Ni3Fe (I4/mmm), Pt substituting for Fe, 1 in 8 by DFT-PBE => DOS within ~0.4 eV of EF 1.034 states/eV per atom, spin polarisation of the electronic states near the Fermi level -57.54 %, total spin moment per cell 34.8 μ_B, maximum atom-resolved spin moment 2.910 μ_B
HfZr3Se8 (P-3m1), sheet, 1 layer by PBE+D3(BJ) => formation energy -1.23 eV atom⁻¹
In3Ga2As5 (Cm), (11-20) surface, 8.4 Å film by DFT-PBEsol => VBM depth below vacuum 4.95 eV
lonsdaleite Si, (10-10) face, slab thickness 13.3 Å, H-passivated by HSEsol => theoretical band gap 1.29 eV; vs experiment: bulk Si (4-layer polytype, P63/mmc): band gap 1.2 eV (optical transmission)
MoSeTe (Pm), two-dimensional structure, 2-layer slab by PBE+D3(BJ) (remark: doubtful) => work function φ 4.70 eV
TaWS₄ (Cm), two-dimensional structure, 1-layer slab by DFT (LDA) => formation energy -1.15 eV atom⁻¹
InGaNAs (R3m), (11-20) face, thickness t = 3.7 Å by PBE+D3(BJ) => theoretical band gap 1.25 eV
oP10-FeB₄, (010) face, thickness t = 13.2 Å by r2SCAN+rVV10 (remark: doubtful: it includes the strain energy of another functional's geometry) => surface energy σ 3.88 J m⁻²
SrSnP (P4/nmm), neutral Sr vacancy, 24-atom cell by DFT-r2SCAN (remark: doubtful: the average over energy may be far from the value at the Fermi level itself, and can even change the other way) => DOS within ~0.4 eV of EF 0.289 states/eV per atom
Fe2RhCo (P4/mmm), (110) surface, 6.1 Å film by PW91 (remark: doubtful: it includes the strain energy of another functional's geometry) => surface energy σ 2.28 J m⁻²
α-LiGaO₂ by LDA (VWN) => theoretical band gap 3.69 eV; vs experiment: LiGaO2 (Pna21): optical gap 5.6 eV (at an unstated temperature, on a sample made by ion exchange)
Sc₂In₂GaN₅ (R3m), neutral V_{In} (site 2 of 2), 30-atom supercell, referenced to the pure elements by DFT-PBE (remark: doubtful: it includes the strain energy of another functional's geometry) => E_form 3.74 eV